Simulation summary

r²SCAN predicts that Sc3Mg3RhPd2 (P-62m, no. 189) has an energy of formation of -0.60 eV/atom.
r²SCAN predicts that CsYO2 (P6_3/mmc, no. 194) has a net moment of 0.00 μB/atom.
r2SCAN+rVV10 gives CsH (caesium hydride) (Cmcm, no. 63) a computed band gap of 2.85 eV. Experiment gives CsH (Fm-3m) a band gap of 4.4 eV (at zero pressure).
DD-RSH-CAM with spin-orbit coupling predicts that Na2CdSiS4 (I-4) has a computed band gap of 4.83 eV.
HSE predicts that AgTiO2F (I4/mcm, no. 140) has a computed least direct gap of 2.71 eV.
r²SCAN gives ThAgAsO (P4/nmm, no. 129) (temperature: 300) a share of the heat-carrying phonons' scattering that is by four-phonon collisions at 300 K by the Boltzmann equation in r2SCAN of 11 % and a free path beyond which half of the heat is carried at 300 K by the Boltzmann equation in r2SCAN of 10.5 nm.
r²SCAN predicts that ScAl2Si2 (P-3m1) has a volume of 18.5 Å³/atom.
r2SCAN+rVV10 gives grumiplucite (Bi2HgS4) (C2/m, no. 12) a density of 6.99 g/cm³, an energy above competing phases of -11 meV/atom and a cohesive energy of 3.00 eV/atom. Measurements on it find a density of 7 g/cm³ (grumiplucite, calculated from X-ray cell).
linear response in PBEsol gives LaRhP (P-6m2, no. 187) an electron-phonon coupling λ of 1.29. Experiment gives LaRhP (I41md) an electron–phonon coupling constant of 0.52 (by McMillan's formula, review quoting the group's 2014 measurements).
DD-r2SCANH gives NaCl3 (R-3m) an excess of the least direct gap over the band gap by DD-r2SCANH of 0.22 eV.
r²SCAN gives Sr2Os3B5 (C2, no. 5) a width of the hyperbolic range of photon energy of 0.00 eV, a chroma C* of 1, a lightness L* of 68, a redness a* of -1, a yellowness b* of 0.00 and a least plasma energy over polarisations of 1.99 eV.
r²SCAN predicts that CsCaLuF6 (F-43m, no. 216) has a computed band gap of 7.06 eV.
Boltzmann equation in r2SCAN predicts that Ca6HgSI6Cl6 (R-3, no. 148) (temperature: 300) has a mean lattice thermal conductivity at 300 K by the Boltzmann equation in r2SCAN of 0.53 W/(m K).
r²SCAN gives Zr4P4S (I4/m, no. 87) an energy of formation of -1.47 eV/atom.
r2SCAN, of the electrons alone predicts that BaBr2Cl4 (I422, no. 97) has a refractive index of 2.021.
r²SCAN gives tetragonal bismuthyl bromide (P4/nmm, no. 129) a density of 7.69 g/cm³, an energy above competing phases of -67 meV/atom and a cohesive energy of 3.39 eV/atom. As measured, it has a density of 8.082 g/cm³ (tetragonal, E0_1 type).
HSE predicts that BaSrSeS (R3m, no. 160) has a computed least direct gap of 3.39 eV, a density of 4.38 g/cm³ and an energy above competing phases of 29 meV/atom.
r²SCAN predicts that Lu2Pd2Sn (P4/mbm, no. 127) has an energy of formation of -0.94 eV/atom.
r2SCAN+rVV10 gives Bi2Se3 (Imm2) a computed band gap of 0.60 eV. As measured, Bi2Se3 (tetradymite, R-3m) has a band gap of 0.27 eV (298 K).
HSE predicts that La4Ge3 (I-43d, no. 220) has a volume of 29.6 Å³/atom.
r2SCAN, from the elastic constants gives RhBO3 (R-3c) a longitudinal sound speed of a polycrystal of 8.08 km/s, a shear sound speed of a polycrystal of 4.46 km/s and a Debye temperature from the elastic constants of 696 K.
r2SCAN+rVV10 gives half-Heusler lithium zinc antimonide an energy of formation of -0.44 eV/atom.
r²SCAN predicts that CaSnN2 (R-3m, no. 166) has a density of 5.94 g/cm³, an energy above competing phases of -85 meV/atom and a cohesive energy of 4.33 eV/atom.
anisotropic Eliashberg theory in PBEsol gives Li2RhIn (F-43m) a superconducting temperature by anisotropic Eliashberg theory of 0.0 K.